Calculated properties

DFT (PBEsol) predicts that cubic boron arsenide (+2.25% shear deformation between [001] and [110]) has a lowest ω_opt(Γ) (< 0 if imaginary) of 681.2 cm^-1, a mean high-frequency relative permittivity of 9.891 and a mean long-wavelength refractive index of 3.145. Experiment gives unstrained BAs (F-43m) a refractive index of 3.29 (at 657 nm, Fabry-Perot interference). RPBE predicts that rhombohedral ordered Rb0.5Li0.5Cl0.5Br0.5 (R3m) has a volume of 31.0 Å3/atom. EAM (force field) gives tetragonal Co4Fe7Ni3 (P4mm) (+0.75% shear deformation between [110] and [001]) an E_strain of 0.238 meV/atom and a τ of 0.885 GPa. AM05 predicts that Rb4SnO4 (P-1) (+3% uniaxial strain along [100]) has a calculated energy gap of 2.24 eV. optB88-vdW gives Cd3Zn3S5Se (Cm) (-0.5% biaxial strain in the (001) plane) an electron effective mass m* of 0.14 m_0. PBEsol+U predicts that rhombohedral Ag6O8SiW (R3) has a volume of 14.5 Å3/atom. DFT (PBE) gives rhombohedral ordered In0.5Al0.5P0.75As0.25 (R3m) ((0001) plane strained biaxially by -2.4%) a volume of 23.4 Å3/atom. DFT (PBE) gives a free-standing 2D crystal of ordered Ta0.5Nb0.5MoSe4 (uniaxially strained in-plane by +0.75%, normal to a shortest lattice vector) a density of states N(E) averaged over approximately E_F ± 0.2 eV of 0.599 states/eV per atom, an E_strain of 0.598 meV/atom and a uniaxial membrane stress (negative in compression) of 0.667 N/m. PBE+D3(BJ) predicts that tetragonal BrIn3O4 (P4/mmm) (16 GPa) (remark: doubtful) has a density of states N(E) averaged over approximately E_F ± 0.2 eV of 0.274 states/eV per atom. HSE06 hybrid DFT predicts that trigonal BiGaGe2Te5 (P3m1) (P3m1 ordering, 10% unlike pairs) has a calculated energy gap of 0.00 eV. PET-OMat-S (machine-learned potential) predicts that trigonal N3TaTiZr (P3m1) has an elastic constant C44 of 171.4 GPa. MACE-MPA-0 (machine-learned potential) gives hexagonal lanthanum oxysulfide (P-3m1) (+2.4% strain applied along the [0001] axis) an E_strain of 4.431 meV/atom and a uniaxial stress (tension positive) of 3.004 GPa. revPBE predicts that β-copper(I) chloride (-0.8% strain applied along the [1-100] axis) has a reciprocal of the direction-averaged inverse hole effective mass of 1.397 m_0, an E_strain of 0.110 meV/atom and a uniaxial stress (tension positive) of -0.195 GPa. Measurements on unstrained CuCl (F-43m) find a hole mass of 1.8 m_e (from exciton reduced and total masses, exciton spectroscopy). DFT-LDA predicts that trigonal HfMoN2 (P-3m1) (remark: doubtful: it includes the strain energy of another functional's geometry) has an E_form of -1.27 eV/atom. PBE+D3(BJ) gives Sn2S3Se (Cm) (+2.4% biaxial strain in the (100) plane) a volume of 24.0 Å3/atom. TPSS predicts that tetragonal ordered Hf0.5Zr0.5O2 (I41/a) ((001) plane strained biaxially by +3%) has an electron effective mass m* of 0.82 m_0.